* Dy4Hg5Zn2 in P2/m: r2SCAN+rVV10, with independent particles film extinction coefficient at 365 nm 2.13, film refractive index at 365 nm 2.06
* Tb4PtZn3 in P4/mmm: r²SCAN bulk elastic modulus 75 GPa
* Mg2SbN3 in C2/m, temperature: 600, bands: hse06, carriers: holes, doping: 19: phonons at Γ and the response to a field (r2SCAN) static relative permittivity supplied to AMSET 18.4, effective polar phonon energy 83 meV
* Tb2SeS2 in Pnma, temperature: 300: r²SCAN highest principal lattice thermal conductivity (LTC) at 300 K from an r2SCAN phonon BTE calculation 4.47 W/(m·K), average lattice thermal conductivity κL at 300 K without isotope scattering (Boltzmann transport equation, r2SCAN) 3.41 W/(m·K), four-phonon scattering fraction for heat-carrying modes at 300 K from the Boltzmann transport equation with r2SCAN 4.9 %, phonon mean free path at which the normalized cumulative κL reaches 0.5 (BTE with r2SCAN, T = 300 K) 24.1 nm, r2SCAN phonon thermal conductivity in the a direction at 300 K from Boltzmann transport theory 2.93 W/(m·K), lattice contribution to the thermal conductivity along b at 300 K (Boltzmann transport, r2SCAN meta-GGA) 4.47 W/(m·K)
* Ti5Os in C2/m, (011) face: r²SCAN work function φ 3.42 eV
* AgMg2GaTe4 in I-42m: HSE06 calculated lowest direct bandgap 2.13 eV
* Mn2TiO4 in Pnma: r2SCAN+U (remark: without scattering by spins) lattice thermal conductivity along the a axis at 300 K from the Boltzmann transport equation with r2SCAN+U 1.38 W/(m·K), lattice thermal conductivity along the b axis at 300 K (BTE, r2SCAN+U) 2.74 W/(m·K), c-axis lattice thermal conductivity at 300 K from the Boltzmann transport equation with r2SCAN+U 2.57 W/(m·K), lattice thermal conductivity along the most conductive direction at 300 K (BTE, r2SCAN+U) 2.74 W/(m·K), average κL at 300 K without isotope scattering (r2SCAN+U, phonon BTE) 2.24 W/(m·K)
* ZnPtO3 in R-3, temperature: 300, mass of: Zn, mass: 195.1: Boltzmann equation in the hybrid HSE06, with Zn's mass set to 195.1 coherence fraction κC/κL at 300 K (HSE06 phonon BTE, one element's mass changed) 2.66 %, relative contribution of four-phonon processes to the scattering of heat-carrying modes at 300 K, from the HSE06 Boltzmann transport equation with the atomic mass of one element modified 11.4 %, 50% heat accumulation mean free path Λ50 at 300 K from the Boltzmann transport equation (HSE06, mass substitution on one element) 34.7 nm, a-axis phonon thermal conductivity κph at T = 300 K from HSE06 Boltzmann transport with one element's mass artificially changed 9.34 W/(m·K), HSE06 phonon thermal conductivity in the b direction at 300 K from Boltzmann transport theory with one element's mass artificially altered 9.34 W/(m·K), c-axis κL at 300 K (HSE06, phonon BTE, one element's mass modified) 4.92 W/(m·K)
* LaAgZnAs2 in P3m1: HSE06 calculated Eg 0.76 eV
* Mn2FeGa in Imm2: r²SCAN mass per unit volume 7.51 g/cm³, energy above the lowest-energy combination of other phases 36 meV atom⁻¹, cohesive energy 3.61 eV/atom, N(EF) 0.45 per eV per atom
* HgZn2Te3 in Cc: HSE06 calculated lowest direct bandgap 1.33 eV, mass per unit volume 6.39 g/cm³, energy above the lowest-energy combination of other phases 5 meV atom⁻¹
* Al2GeS in I-42d, temperature: 600, carriers: holes, doping: 19: r2SCAN's bands with HSE06's correction to the gap (with spin-orbit coupling) calculated Eg^SOC 1.77 eV
* Ti4WC5 in I4/m: r²SCAN formation energy -0.84 eV/atom
* delafossite AgScO2: HSE06 calculated Eg 3.51 eV; vs experimental value: optical gap 3.8 eV (powder, diffuse reflectance)
* SrAg2GeS4 in I222: strained cells' stresses (r2SCAN) longitudinal modulus M passed to AMSET 73 GPa
* BiSc3S6 in P21/m: strained cells' levels (r2SCAN, without spin-orbit coupling) electron deformation potential 1.3 eV